According to HSE06, the (10-10) surface of Nb6FeAs2 (P-62m) (12.2 Å film) has a computed energy gap of 0.00 eV.
According to AM05, TiIrRh₂ (No. 123) has a computed energy gap of 0.00 eV.
At the HSE06 level, the (110) surface of Ba4AsSe2 (Cmcm) (8.7 Å film) shows a computed energy gap of 0.16 eV.
According to PBEsol, the (110) surface of MgAuIn (F-43m) (4.5 Å film) has a computed energy gap of 0.00 eV.
At the BEEF-vdW level, the (110) face of tetragonal germanium phosphide (t_film = 10.0 Å) shows a computed energy gap of 0.00 eV. Measurements on bulk GeP (C2/m) find a band gap of 0.9 eV.
According to PBEsol, a (101̄0) slab of MnNi₅ (film thickness ca. 7 Å, Miller–Bravais indices {11-20} in the hexagonal parent, Co substitution at the outermost Ni positions) has a computed energy gap of 0.00 eV.
At the r2SCAN level, the (001) surface of InNbO4 (P2/c) (7.7 Å film) shows a computed energy gap of 3.12 eV.
At the EV93 level, anti-K2NiF4-type Ca₄Bi₂O shows a computed energy gap of 0.89 eV.